Calculated properties

DFT (r2SCAN) gives Fe4Co3Ni (Im-3m) a volume of 11 Å³ per atom. Boltzmann equation in PET-OMat, on a structure that the potential relaxed and DFT didn't gives Ag2NiTeO5 (#2) (temperature: 300) a share of the lattice thermal conductivity that is tunnelling between modes at 300 K by the Boltzmann equation in a learned potential of 3.12 %, a share of the heat-carrying phonons' scattering that is by four-phonon collisions at 300 K by the Boltzmann equation in a learned potential of 13.7 %, a free path beyond which half of the heat is carried at 300 K by the Boltzmann equation in a learned potential of 54.1 nm, a lattice thermal conductivity along a at 300 K by the Boltzmann equation in a learned potential of 6.19 W/(m K), a lattice thermal conductivity along b at 300 K by the Boltzmann equation in a learned potential of 6.17 W/(m K) and a lattice thermal conductivity along c at 300 K by the Boltzmann equation in a learned potential of 10.47 W/(m K). DFT (r2SCAN) predicts that ZrNb13N (P4/nmm) has a net moment of 0.0 μB per atom. DFT (r2SCAN) gives Y2W3O12 (#2) a density of 6.68 g/cm³, an energy above competing phases of 17 meV/atom and a cohesive energy of 6.75 eV/atom. In the lab, Y2W3O12 (Pbcn) shows a density of 4.4 g/cm³. DFT-PBEsol gives AuCdZn2 (#63) a calculated band gap of 0.0 eV. DFT (r2SCAN) predicts that PbPoO3 (Cc) has a volume of 17 Å³ per atom. r2SCAN+rVV10 predicts that TlReO4 (I41/a) has a bulk modulus of 31 GPa. As measured, TlReO4 (phase not stated) has a bulk modulus of 26 GPa. DFT (r2SCAN) predicts that the (110) surface of K3BaMg8Ga3F24 (Pm-3m) has a surface energy of 0.7 J/m². DFT (r2SCAN) gives MnIr2Se4 (#12) a volume of 20 Å³ per atom. DD-r2SCANH with spin-orbit coupling predicts that LaTiSbO6 (P312) has an excess of the least direct gap over the band gap by DD-r2SCANH of 0.14 eV. DFT (r2SCAN) gives Y2O3 (R-3c) a calculated band gap of 5.1 eV. In experiments on Y2O3 (Ia-3), the band gap is 5.6 eV (approximate). AMSET without the carriers' screening of phonons (r2SCAN's bands fitted to HSE06's, with spin-orbit coupling) gives cinnabar-type HgSe (P3221) (temperature: 600, bands: hse06, carriers: electrons, doping: 19) a Seebeck coefficient with 10¹⁹ electrons per cm³ at 600 K by AMSET of -298 μV/K, a peak power factor with electrons at 600 K by AMSET of 6.8 μW/(cm K²), a peak power factor with electrons at 600 K by AMSET along the best axis of 8.0 μW/(cm K²), a ratio of the best axis's peak power factor with electrons at 600 K by AMSET to the worst axis's at that doping of 1.3 and a peak figure of merit with electrons at 600 K for an assumed lattice of 0.29. r2SCAN+rVV10 predicts that Sr4Dy4AgCu2AuTe6Se6 (#6) has a volume of 27 Å³ per atom. optB86b-vdW gives BaScSb2 (#14) an energy of formation of -1.0 eV per atom. DFT (r2SCAN) predicts that tetragonal SrTiO3 (#140) has a calculated band gap of 2.3 eV. As measured, SrTiO3 (I4/mcm) has a band gap of 3.22 eV (perovskite, single crystal, 8 K, photoluminescence). Boltzmann equation in r2SCAN predicts that AgAl2Si2As5 (#4) (temperature: 300, grain: 50) has a mean lattice thermal conductivity at 300 K by the Boltzmann equation in r2SCAN of 8.45 W/(m K), a lattice thermal conductivity in its worst direction at 300 K by the Boltzmann equation in r2SCAN of 7.46 W/(m K), a ratio of the best direction's lattice thermal conductivity to the worst's at 300 K by the Boltzmann equation in r2SCAN of 1.36, a mean width of the phonons, as a share of their frequency, at 300 K by the Boltzmann equation in r2SCAN of 0.71 %, a share of the lattice thermal conductivity that is tunnelling between modes at 300 K by the Boltzmann equation in r2SCAN of 1.71 % and a mean lattice thermal conductivity in r2SCAN at 300 K in grains of 50 nm of 2.4 W/(m K). DFT (r2SCAN) predicts that Sc2O3 (#38) (remark: without LO-TO splitting) has a top optical phonon of 642 cm⁻¹. In the lab, Sc2O3 (Ia-3) shows a highest zone-centre phonon of 669 cm⁻¹ (powder, Raman). DFT (r2SCAN) predicts that LiN2 (#166) has a resistivity at 300 K of 29 μΩ cm. DFT-PBEsol predicts that TlCd4O4 (#87) has a bulk modulus of 81 GPa. DFT (r2SCAN) predicts that orthorhombic Ba2SiO4 (#62) has a static permittivity of 16. DFT (r2SCAN) gives L12 LuAl3 an energy of formation of -0.4 eV per atom. r2SCAN, for the best-conducting or the mean polarisation gives NbMo2Al (#65) (remark: above a zero of ε1 at 0.88 eV that is too damped to count) an energy of the lowest plasmon for the best-conducting or the mean polarisation of 21.36 eV. phonons alone in PBEsol, at 300 K gives CaNiCuP2 (#119) a mean free path of electrons at 300 K of 15.0 nm. DFT (r2SCAN) gives Ti2O2N (C2/m) a width of the clear window above the lowest plasmon of 0.00 eV, a width of the hyperbolic range of photon energy of 0.15 eV, a chroma C* of 11, a lightness L* of 52, a redness a* of 1 and a yellowness b* of 11. r2SCAN+rVV10 predicts that K5Re(CN)6 (#12) has a net moment of 0.0 μB per atom. HSE06, with r2SCAN's spin-orbit correction predicts that CdZn2Ge3As2P4 (Fdd2) has a calculated band gap in the photodiode of 1.60 eV. DFT (r2SCAN) gives ZnAlON (#160) (temperature: 300, grain: 20) a lattice thermal conductivity in its best direction at 300 K by the Boltzmann equation in r2SCAN of 52.38 W/(m K), a mean lattice thermal conductivity with one isotope of each element at 300 K by the Boltzmann equation in r2SCAN of 53.70 W/(m K), a share of the heat-carrying phonons' scattering that is by four-phonon collisions at 300 K by the Boltzmann equation in r2SCAN of 5.5 %, a free path beyond which half of the heat is carried at 300 K by the Boltzmann equation in r2SCAN of 87.5 nm, a lattice thermal conductivity along a at 300 K by the Boltzmann equation in r2SCAN of 52.38 W/(m K) and a lattice thermal conductivity along b at 300 K by the Boltzmann equation in r2SCAN of 52.38 W/(m K). DFT (r2SCAN) gives Mg4Hf11N16 (I4/mmm) a net moment of 0.0 μB per atom. r2SCAN+rVV10 predicts that a (103) slab of CsAu2 (#71) has a surface energy of 0.5 J/m². DFT (r2SCAN) gives TlBaAl3O6 (#215) a bulk modulus of 31 GPa. DFT (r2SCAN) gives Y6N5 (#12) a volume of 16 Å³ per atom. hybrid DFT (HSE06) predicts that Sn4Ge25 (I-4) has a calculated band gap of 0.0 eV.